Compound & Space group & Case & Theory & Remark & Result & experiment \\
\hline
SnPbSeTe & Pmn21 & - & rVV10 & without LO-TO splitting & highest Γ-point phonon frequency 159 cm^-1 & - \\
Ba2AgN & R3m, No. 160 & - & WC & - & enthalpy of formation -0.5 eV/atom & - \\
CaMgFe4O6 & C2/m & - & PBEsol+DMFT & - & computed bandgap 3.0 eV & - \\
YSc3In2N6 & P2/m & - & GGA-PBEsol & - & lowest zone-center optical phonon frequency (negative if imaginary) 112.5 cm^-1 & - \\
Cs2PdSe2 & Immm & - & HSE06 hybrid DFT & - & computed smallest valence-to-conduction band gap at the same k-point 2.375 eV & - \\
Ge3C & C2/m, No. 12 & - & DFT-LDA & - & speed of sound (shear waves, polycrystal) 3.737 km/s; Debye temperature from elastic constants 486.1 K & - \\
Cd3Zn3S2Se4 & P3m1, No. 156 & uniaxial [1-100] strain of -1.6% & HSE06 hybrid DFT & - & V/N 25 Å³/atom & - \\
Li2InBS4 & I-4, No. 82 & - & WC & - & lowest zone-center optical phonon frequency (negative if imaginary) 105.3 cm^-1 & - \\
Ta3Ti2 & I4/mmm, No. 139 & - & PET-OMat-S (machine-learned potential) & doubtful: it relaxed to a cell whose proportions differ from the given one's by over 8% & V/N 18 Å³/atom & - \\
ordered MgYCuAs0.5P1.5 & Cm, No. 8 & - & MACE-MPA-0 (machine-learned potential) & - & V/N 19 Å³/atom & - \\
SrPdAuSi2 & F222, No. 22 & - & GAM & - & mean density of states in a window of roughly ±0.4 eV centred on E_F 0.419 states/eV per atom & - \\
K2CdPbO4 & P2/m & - & SevenNet-l3i5 (machine-learned potential) & - & bulk modulus 66 GPa & - \\
Fe3Ga & Immm & +2% uniaxial strain along [010] & HSE06 hybrid DFT & - & mean density of states in a window of roughly ±0.2 eV centred on E_F 0.364 states/eV per atom; spin polarization near E_F -39.74 %; highest spin magnetic moment among all atomic sites 3.136 μB; strain-induced change in total energy 1.122 meV atom⁻¹; σ (uniaxial, tension positive) 1.505 GPa & unstrained Fe3Ga (Fm-3m): ordered moment 1.7 μB (for Fe) \\
Rb5HBr3F & Cm, No. 8 & - & optPBE-vdW & - & V/N 35 Å³/atom & - \\
TaAu2 & P63/mmc & - & r2SCAN+SOC & - & V/N 17 Å³/atom & - \\
GaAl2BAs4 & R3m, No. 160 & - & GGA-PBEsol & doubtful: the gap is so narrow that the bands may be inverted & electron effective mass 0.10 m_0 & - \\
YN & P63/mmc & +3% shear strain between [1-100] and [11-20] & HSE06 hybrid DFT & - & computed smallest valence-to-conduction band gap at the same k-point 1.980 eV & unstrained YN (Fm-3m): smallest direct gap 1.45 eV (powder, optical absorption edge) \\
Mg2NbPd3 & P4/mmm, No. 123 & +2% isotropic strain within the (100) plane & HSE06 hybrid DFT & without LO-TO splitting & highest Γ-point phonon frequency 273 cm^-1 & - \\
Pd5SnSi & P4/mmm, No. 123 & - & r2SCAN+SOC & - & enthalpy of formation -0.6 eV/atom & - \\
Ti4C2GeZn & P-6m2, No. 187 & - & WC & doubtful: it includes the strain energy of another functional's geometry & enthalpy of formation -0.8 eV/atom & - \\
chalcopyrite BeSiN2 & I-42d & - & r2SCAN meta-GGA & without LO-TO splitting & highest Γ-point phonon frequency 903 cm^-1 & - \\
TaMoIr2 & I-4m2, No. 119 & - & GGA-PBEsol & - & Debye temperature from elastic constants 380.5 K & - \\
TaZnGaMg & I-4m2 & - & r2SCAN meta-GGA & - & (ρλ)_ab 13.47 10⁻¹⁶ Ω m²; product of resistivity and electron mean free path along the c direction 8.310 10⁻¹⁶ Ω m² & - \\
Zr8LiPdAg2 & I4/mmm & +4.5% shear strain between [100] and [001] & GGA-PBEsol & without LO-TO splitting & highest Γ-point phonon frequency 425 cm^-1 & - \\
MgInZr8Au2 & I4/mmm & - & MACE-MPA-0 (machine-learned potential) & without LO-TO splitting & highest Γ-point phonon frequency 245 cm^-1 & - \\
Mg5ZnO6 & P-6m2, No. 187 & +1% isotropic strain within the (11-20) plane & WC & - & computed smallest valence-to-conduction band gap at the same k-point 2.853 eV & - \\
ordered In0.5Al0.5 & C2/m, No. 12 & - & WC & - & V/N 22 Å³/atom & - \\
TiAuZn2 & F-43m, No. 216 & same cell size and shape as TiPdZn2 & HSE06 hybrid DFT & - & computed bandgap 0.0 eV & - \\
HfNi2P2 & I4/mmm, No. 139 & - & GGA-PBEsol & - & stiffness matrix element C33 265.5 GPa; stiffness matrix element C44 21.63 GPa; Poisson's ratio ν_H in the Hill approximation 0.392; longitudinal wave velocity of the polycrystalline aggregate 5.250 km/s; speed of sound (shear waves, polycrystal) 2.210 km/s; Debye temperature from elastic constants 320.1 K & - \\
YGa2Ge2 & P-3m1 & on the lattice of YAl2Ge2 & GGA-PBEsol & - & ρ(300 K) 32 uOhm cm & - \\
Ag4CuNCl2 & Immm, No. 71 & - & HSE12s & - & V/N 21 Å³/atom & - \\
Sr2CaO2ClBr & I4mm, No. 107 & - & r2SCAN meta-GGA & - & V/N 21 Å³/atom & - \\